{"compound": "CuAu-type In₀.₅Ga₀.₅P", "system": "(001)-plane biaxial strain: -1.5%", "method": "MS2", "calculated smallest valence-to-conduction band gap at the same k-point [eV]": 1.261, "observed": "unstrained In0.5Ga0.5P (alloy, F-43m): band gap 1.9 eV (295 K)"}
{"compound": "Mg₃ZnSi₄N₈", "space_group": "No. 1", "method": "DFT-PBEsol", "calculated band-gap energy [eV]": 3.70}
{"compound": "CdZnAl₄O₈", "space_group": "No. 216", "method": "MACE-MPA-0+D3(BJ) (machine-learned potential)", "remark": "without LO-TO splitting", "top zone-centre optical mode [cm⁻¹]": 809}
{"compound": "anatase (TiO₂)", "system": "+1% uniaxial deformation along [001]", "method": "DFT (LDA)", "calculated smallest valence-to-conduction band gap at the same k-point [eV]": 2.417, "observed": "unstrained TiO2 (anatase, I41/amd): smallest direct gap 3.98 eV (experiment quoted from earlier work)"}
{"compound": "KMgSb", "space_group": "No. 129", "system": "lattice parameters set to KMgBi values", "method": "DFT-PBEsol", "lowest q = 0 optical phonon frequency ν_opt (minus sign if imaginary) [cm⁻¹]": 73.36}
{"compound": "MgCo₃O₄", "space_group": "No. 156", "method": "BLYP", "remark": "not the ground state", "volume per atom [Å³ per atom]": 12.3}
{"compound": "W₂Nb₃", "space_group": "No. 69", "system": "(001)-plane biaxial strain: +2%, cell clamped out of plane", "method": "DFT-PBE", "mean density of states in a window of roughly ±0.2 eV centred on EF [states/eV per atom]": 0.819}
{"compound": "Mn", "space_group": "No. 229", "method": "DFT-r2SCAN", "remark": "not the ground state", "mean density of states in a window of roughly ±0.2 eV centred on EF [states/eV per atom]": 1.900, "avg. Fermi velocity vF [10⁵ m/s]": 2.428, "DOS spin polarization near EF [%]": 77.19, "elastic constant C11 [GPa]": 112.7, "elastic constant C12 [GPa]": 342.6, "elastic constant C44 [GPa]": 151.7}
{"compound": "AgBaLaTeO₆", "space_group": "No. 216", "method": "DFT-PBE", "volume per atom [Å³ per atom]": 15.0}
{"compound": "ordered InSe₀.₅S₀.₅", "space_group": "No. 160", "system": "(0001)-plane biaxial strain: -0.75%", "method": "optB88-vdW", "volume per atom [Å³ per atom]": 29.2}
{"compound": "V2TaNbO8", "space_group": "Pm", "system": "spins ferromagnetic", "method": "DFT (LDA)", "unit-cell edge length a [Å]": 4.641, "b-axis length [Å]": 2.939, "unit-cell parameter c [Å]": 9.311, "ρ_calc [g/cm³]": 6.587, "nearest-neighbor distance averaged over all atoms [Å]": 1.920, "β (conventional cell) [°]": 90.15}
{"compound": "ordered Mg₀.₅Zn₀.₅O", "space_group": "No. 156", "system": "(0001)-plane biaxial strain: +1.5%", "method": "SevenNet-l3i5 (machine-learned potential)", "E(ε) − E(0) [meV per atom]": 3.236, "mean biaxial stress (tension positive) [GPa]": 2.726}
{"compound": "alpha-Fe", "system": "under 2 GPa pressure", "method": "DFT-r2SCAN", "volume per atom [Å³ per atom]": 11.6, "observed": "Fe (Im-3m) at ambient pressure: volume 11.64 Å³/atom (10 K, diffraction)"}
{"compound": "cubic MnV₂O₄", "method": "DFT-PBEsol", "largest local spin magnetic moment μ_spin [μB]": 4.003, "observed": "ordered moment 4.2 μB (for Mn, roughly, at 5 K, by neutron diffraction, on a powder)"}
{"compound": "InAgO", "space_group": "No. 15", "method": "RPBE", "remark": "doubtful: it includes the strain energy of another functional's geometry", "ΔHf [eV atom⁻¹]": -0.23}
{"compound": "AgLiMnS₂", "space_group": "No. 119", "method": "SevenNet-0 (machine-learned potential)", "remark": "not the ground state; without LO-TO splitting", "top zone-centre optical mode [cm⁻¹]": 445}
{"compound": "1T-TiSe₂", "method": "r2SCAN+rVV10", "mean density of states in a window of roughly ±0.2 eV centred on EF [states/eV per atom]": 0.194, "avg. Fermi velocity vF [10⁵ m/s]": 3.385}
{"compound": "orthorhombic V₂O₅", "space_group": "No. 59", "method": "HSE03", "calculated band-gap energy [eV]": 3.03, "observed": "band gap 2.17 eV (n-type, bulk oxide)"}
{"compound": "MnFeBr6", "space_group": "R3", "method": "PET-OMat-S (machine-learned potential)", "remark": "doubtful: it includes the strain energy of another functional's geometry", "ΔHf [eV atom⁻¹]": -0.69}
{"compound": "La3Pt3Bi4", "space_group": "I-43d", "method": "DFT-r2SCAN", "calculated band-gap energy [eV]": 0.00}
{"compound": "Pb₃ZrHf₂O₉", "space_group": "No. 38", "method": "DFT-PBEsol", "ρ_calc [g/cm³]": 9.464, "nearest-neighbor distance averaged over all atoms [Å]": 2.097, "unit-cell edge length a [Å]": 4.103, "b-axis length [Å]": 17.48, "unit-cell parameter c [Å]": 5.939, "average Hf-site bond length (first coordination sphere) [Å]": 2.068}
{"compound": "BaAlSi", "space_group": "No. 187", "system": "(0001)-plane biaxial strain: -1%", "method": "AM05", "volume per atom [Å³ per atom]": 26.6}
{"compound": "BaPbTi₂O₆", "space_group": "No. 25", "method": "DFT-PBEsol", "remark": "doubtful", "effective mass of electrons [mₑ]": 0.68}
{"compound": "Co₂Ag", "space_group": "No. 123", "method": "DFT-PBEsol", "net magnetic moment μ [Bohr magnetons per atom]": 1.22}
{"compound": "Sc₂GeSiO₇", "space_group": "No. 8", "system": "under 12 GPa pressure", "method": "DFT-PBE", "volume per atom [Å³ per atom]": 11.3}
{"compound": "BaI₂", "space_group": "No. 225", "method": "DFT-PBEsol", "volume per atom [Å³ per atom]": 45.2, "observed": "BaI2 (Pnma): volume 42.18 Å³/atom (diffraction)"}
{"compound": "ordered WS₁.₇₅Te₀.₂₅", "space_group": "No. 156", "system": "+1.5% uniaxial deformation along [112̄0]", "method": "PBE+D3(BJ)", "calculated smallest valence-to-conduction band gap at the same k-point [eV]": 0.937}
{"compound": "SnHgS₂", "space_group": "No. 160", "method": "r2SCAN+rVV10", "lowest q = 0 optical phonon frequency ν_opt (minus sign if imaginary) [cm⁻¹]": 20.63}
{"compound": "ordered W₀.₅Mo₀.₅Te₂", "system": "ultrathin sheet, uniaxial strain of +2% parallel to the shortest primitive vector", "method": "DFT-PBE", "remark": "doubtful: it includes the strain energy of another functional's geometry", "E(ε) − E(0) [meV per atom]": -2.972}
{"compound": "Zn₃Mn", "space_group": "No. 221", "method": "DFT-PBEsol", "remark": "not the ground state", "ρ_calc [g/cm³]": 8.046, "nearest-neighbor distance averaged over all atoms [Å]": 2.636, "unit-cell edge length a [Å]": 3.728, "average of the 12 shortest interatomic distances from the Zn site [Å]": 2.636, "observed": "a = 3.85 Å (L1_2, alpha, stable below 320 C)"}
{"compound": "γ-HMnO₂", "space_group": "No. 14", "system": "under 16 GPa pressure", "method": "MACE-MPA-0 (machine-learned potential)", "volume per atom [Å³ per atom]": 7.8, "observed": "HMnO2 (P21/c) at ambient pressure: volume 8.45 Å³/atom (diffraction)"}
{"compound": "Heusler Ni2MnSn", "space_group": "Fm-3m", "method": "DFT-PBEsol", "volume per atom [Å³ per atom]": 13.2, "observed": "volume 13.91 Å³/atom (diffraction)"}